According to SG4, Hg4STeSe2 (space group Cm, no. 8) has a volume per atom of 29.4 A^3/atom.
According to TPSS, ZnAgPdBa (space group R3m, no. 160) has a volume per atom of 24.5 A^3/atom.
According to DFT (PBEsol), AgK3C4N4 (space group R3c, no. 161) has a volume per atom of 20.2 A^3/atom.
According to HSE06 hybrid DFT, Ti3Pd5 (space group P4/mmm) (-1.6% biaxial strain in the (110) plane) has a volume per atom of 15.0 A^3/atom.
According to r2SCAN+SOC, MoW2TaN4 (space group Amm2, no. 38) has a volume per atom of 10.3 A^3/atom.
According to r2SCAN-L, InNaSe2 (space group R3m, no. 160) has a volume per atom of 24.6 A^3/atom. In experiments on InNaSe2 (R-3m), the volume is 23.79 Å³/atom (diffraction).
According to SevenNet-0 (machine-learned potential), Mg2Sb3As (space group C2, no. 5) has a volume per atom of 29.5 A^3/atom.
At the SevenNet-l3i5 (machine-learned potential) level, Li2RbCsSe2 (space group P4mm, no. 99) shows a volume per atom of 28.6 A^3/atom.